Simulation summary

crystal & symmetry & method & V/N [Å3/atom] & experimental value \\
\hline
ordered Sn$_{0.5}$Ge$_{0.5}$O$_2$ & P2$_1$/c, monoclinic & PET-MAD-S 1.6 (machine-learned potential) & 10.6 & - \\
Ge$_4$O$_2$SeTe & Pm, monoclinic & rVV10 & 22.3 & - \\
Ge$_2$CSi$_7$ & P1, triclinic & GFN1-xTB (tight binding) & 19.8 & - \\
ordered TiPtGe$_{0.5}$Si$_{0.5}$ & R3m, rhombohedral & PET-OMat-S (machine-learned potential) & 17.5 & - \\
cadmium metasilicate (CdSiO$_3$) & C2/m, monoclinic & MACE-MPA-0 (machine-learned potential) & 10.3 & CdSiO3 (P21/c): volume 12.62 Å³/atom (293 K, diffraction) \\
spinel cadmium thiochromite & Fd$\bar{3}$m, cubic & PET-OMat-S (machine-learned potential) & 19.6 & volume 19.05 Å³/atom (diffraction) \\
hexagonal tantalum disilicide & - & DFT (PBE) & 14.7 & volume 14.47 Å³/atom (diffraction) \\
tungsten sulfide selenide (WSeS) & C2/m, monoclinic & SevenNet-0+D3(BJ) (machine-learned potential) & 18.8 & - \\
Cd$_3$F$_2$Br$_3$Cl & Fmm2, orthorhombic & PET-MAD-S 1.6 (machine-learned potential) & 29.3 & - \\
Na$_3$LiInVO$_6$ & P1, triclinic & PET-OMAD-S+D3(BJ) (machine-learned potential) & 13.9 & - \\
ordered KAu$_4$Sn$_{0.5}$Ge$_{1.5}$ & Fmm2, orthorhombic & DFT (PBE) & 23.2 & - \\
ordered Al$_{0.375}$In$_{0.375}$Ga$_{0.25}$P$_{0.25}$As$_{0.75}$ & Pm, monoclinic & DFT (PBEsol) & 24.0 & - \\
FeVO$_3$ & R3c, rhombohedral & PET-OMat-S (machine-learned potential) & 10.5 & - \\
Sr3CaSc2Ru2O12 & R3 & DFT (PBE) & 12.8 & - \\
IrRhO$_4$ & Cmmm, orthorhombic & MACE-MPA-0 (machine-learned potential) & 11.0 & - \\
CaHfO$_2$F$_2$ & R3m, rhombohedral & DFT (PBE) & 12.5 & - \\